{"compound": "HfSi4C5", "space_group": "#156", "method": "DFT-PBEsol", "remark": "without LO-TO splitting", "highest zone-center phonon [cm-1]": 887}
{"compound": "Al5P3AsSb", "space_group": "#160", "method": "DFT-PBEsol", "remark": "without LO-TO splitting", "highest zone-center phonon [cm-1]": 436}
{"compound": "In2Ga5AlAs8", "space_group": "P3m1", "method": "GFN1-xTB (tight binding)", "remark": "without LO-TO splitting", "highest zone-center phonon [cm-1]": 327}
{"compound": "KBr (potassium bromide)", "space_group": "#136", "method": "DFT-PBEsol", "remark": "without LO-TO splitting", "highest zone-center phonon [cm-1]": 132, "experiment": "KBr (Fm-3m): highest zone-centre phonon 115 cm⁻¹ (film, far-infrared transmission)"}
{"compound": "ScTlS2 (scandium thallium sulfide)", "space_group": "#166", "method": "DFT-PBEsol", "remark": "without LO-TO splitting", "highest zone-center phonon [cm-1]": 310}
{"compound": "SrHfSb (strontium hafnium antimonide)", "space_group": "#139", "method": "DFT (r2SCAN)", "remark": "without LO-TO splitting", "highest zone-center phonon [cm-1]": 157}
{"compound": "Al3P2As", "space_group": "#31", "method": "DFT (LDA)", "remark": "without LO-TO splitting", "highest zone-center phonon [cm-1]": 454}
{"compound": "Ta5Mo", "space_group": "P-3m1", "method": "SevenNet-0 (machine-learned potential)", "remark": "without LO-TO splitting", "highest zone-center phonon [cm-1]": 133}
{"compound": "Cd2GeO4", "space_group": "I-42m", "method": "MACE-MPA-0 (machine-learned potential)", "remark": "without LO-TO splitting", "highest zone-center phonon [cm-1]": 706}
{"compound": "cotunnite (PbCl2)", "method": "DFT (r2SCAN)", "remark": "without LO-TO splitting", "highest zone-center phonon [cm-1]": 224}
{"compound": "intermetallic MgYCuZn", "space_group": "#216", "method": "HISS", "remark": "without LO-TO splitting", "highest zone-center phonon [cm-1]": 227}
{"compound": "InHfF5 (indium hafnium fluoride)", "space_group": "#44", "method": "DFT (r2SCAN)", "remark": "without LO-TO splitting", "highest zone-center phonon [cm-1]": 599}
{"compound": "SnPtS2Se2", "space_group": "#12", "system": "+1.6% strain along [001], no Poisson relaxation", "method": "r²SCAN+D3(BJ)", "remark": "without LO-TO splitting", "highest zone-center phonon [cm-1]": 322}
{"compound": "AgCd2AlS4 (silver cadmium aluminum sulfide)", "space_group": "#121", "method": "DFT (r2SCAN)", "remark": "without LO-TO splitting", "highest zone-center phonon [cm-1]": 428}
{"compound": "Fr2KInH2F4", "space_group": "I4/mmm", "system": "on the lattice of Fr2KBiH2F4", "method": "DFT-PBEsol", "remark": "without LO-TO splitting", "highest zone-center phonon [cm-1]": 1515}
{"compound": "intermetallic Hf2ZnGa5", "space_group": "#65", "method": "PET-MAD-S 1.6 (machine-learned potential)", "remark": "without LO-TO splitting", "highest zone-center phonon [cm-1]": 228}